First-principles data

r²SCAN+D3(BJ) predicts that Y2Pd3ZnSi4 [P-4m2] (+1% biaxial strain in the (001) plane) has a DOS within ~0.2 eV of EF of 0.273 states/eV per atom, a strain-induced change in total energy of 1.082 meV per atom and a mean in-plane stress (negative in compression) of 1.143 GPa.

r²SCAN+D3(BJ)-ATM predicts that C12H4I4Te2S4 [P-1] has a heat of formation of 0.23 eV atom⁻¹.

HSE06 hybrid DFT predicts that HgMn3S4 [No. 25] (remark: not the ground state) has a heat of formation of -0.91 eV atom⁻¹.

BLYP predicts that Zn2Cr4CS [No. 164] (remark: not the ground state) has a DOS within ~0.2 eV of EF of 0.931 states/eV per atom, a spin polarization around the Fermi energy of 15.35 % and a maximum atom-resolved spin moment of 0.766 μB.

MACE-MPA-0+D3(BJ) (machine-learned potential) predicts that ScTaO4 (scandium tantalate) [No. 1] has a bulk modulus of 168 GPa.

GFN1-xTB (tight binding) gives Ru7Ta [No. 225] (remark: without LO-TO splitting) a top zone-centre optical mode of 203 cm^-1.

evGW0@PBEsol predicts that Zn5MgS4Se2 [No. 156] has a calculated Eg of 2.88 eV.

r²SCAN-L gives Pd2ZrMg [No. 119] (remark: doubtful: it includes the strain energy of another functional's geometry) a heat of formation of -0.59 eV atom⁻¹.

DFT (PBEsol) gives CoIr4Ta3 [No. 123] a magnetic moment per atom of 0.29 μ_B/atom.

HSE06 hybrid DFT gives Zn2SrK2Se3S [No. 1] (41% unlike-species pairs, P1 ordering) a volume per atom of 28.3 Å^3/atom.

DFT (PBEsol) gives NbGaBa2O6 [No. 123] (-2.4% uniaxial deformation along [100]) a calculated Eg^dir of 1.173 eV.

r2SCAN meta-GGA gives NiFe7 [No. 10] a calculated Eg of 0.00 eV.

vdW-DF-cx predicts that IrRu2Ti3 [No. 139] ((001)-plane biaxial strain: +2.4%) has a DOS within ~0.4 eV of EF of 0.899 states/eV per atom.

HSE06 hybrid DFT predicts that ReNb8 [No. 139] has a volume per atom of 17.4 Å^3/atom.

HSE06 hybrid DFT gives AgC2N3 (silver dicyanamide) [No. 62] a calculated Eg^dir of 5.046 eV.

DFT (PBEsol) gives Ba5Hf4Se13 [I4/mmm] (remark: doubtful: the gap is so narrow that the bands may be crossed or inverted) a calculated Eg^dir of 0.470 eV.

rev-vdW-DF2 predicts that ReMoS2Te2 [No. 44] ((001)-plane biaxial strain: +1.6%) has a DOS within ~0.4 eV of EF of 0.443 states/eV per atom.

HSE12 predicts that ZrSn2PtSe8 [P2/m] (at 4 GPa) has a calculated Eg of 0.70 eV.

LAK predicts that Al3NiPt2 [No. 115] (remark: doubtful: it includes the strain energy of another functional's geometry) has a heat of formation of -0.70 eV atom⁻¹.

DFT (PBEsol) predicts that BiScO3 [No. 9] (-0.75% uniaxial deformation along [001]) has a strain-induced change in total energy of 0.476 meV per atom and an axial stress under uniaxial loading (tensile positive) of -1.331 GPa.

SevenNet-0 (machine-learned potential) predicts that SnHgAs2 [No. 31] has a volume per atom of 30.3 Å^3/atom.

DFT (PBEsol) predicts that Zn4HgMg3Se8 [No. 156] ((0001)-plane biaxial strain: -3%) has a strain-induced change in total energy of 14.38 meV per atom and a mean in-plane stress (negative in compression) of -3.148 GPa.

rev-vdW-DF2 gives Hf2BaSrO6 [No. 123] a calculated Eg^dir of 3.942 eV.

DFT (PBEsol) gives PtFeHf2Sb2 [No. 122] ((001) biaxial strain, ε∥ = +2.4%, ε⊥ = 0) a calculated Eg of 0.99 eV.

DFT-LDA predicts that AgPt2 [No. 139] has a DOS within ~0.4 eV of EF of 1.072 states/eV per atom.

PET-OMAD-S (machine-learned potential) gives SnZnCu2S2Se2 [No. 5] a G_Hill of 25.83 GPa, an aggregate Young's modulus Y (VRH) of 68.93 GPa, an isotropic Poisson ratio (VRH) of 0.334, a speed of sound (longitudinal, polycrystalline) of 4.429 km/s, a S-wave velocity of the polycrystalline material of 2.211 km/s and a Debye temperature from elastic constants of 267.9 K.

PET-OMat-S (machine-learned potential) gives CuMoNb2 [No. 123] a bulk modulus of 181 GPa.

HSEsol gives Ga2Pt2ScAl [No. 164] (in the unit cell of MgScPt2Ga2) a DOS within ~0.2 eV of EF of 0.320 states/eV per atom.

MACE-MPA-0 (machine-learned potential) predicts that Mo2Sr2CP2 [No. 12] ((100)-plane biaxial strain: +1%) has a volume per atom of 20.2 Å^3/atom.

DFT (PBEsol) gives GeHfO3 [Pm-3m] (at 3 GPa) a volume per atom of 13.2 Å^3/atom.

r2SCAN meta-GGA gives CuCrO4 (copper(II) chromate) [No. 63] (-0.8% uniaxial deformation along [100]) (remark: doubtful: this method may have relaxed the cell to another structure than the given one) a lattice parameter along the a axis of 5.465 Å, a lattice parameter b of 8.095 Å, a c of 6.293 Å and a ρ of 4.284 g cm⁻³. In the lab, CuCrO4 (CrVO4 structure type, orthorhombic, Cmcm) shows a = 5.439, b = 8.972, c = 5.89 Å (300 K, Cmcm setting, x-ray powder diffraction, on the paper's own axes).

HSE06 hybrid DFT gives SrCa2MoN4 [Pmn21] (at 4 GPa) a calculated Eg^dir of 3.852 eV.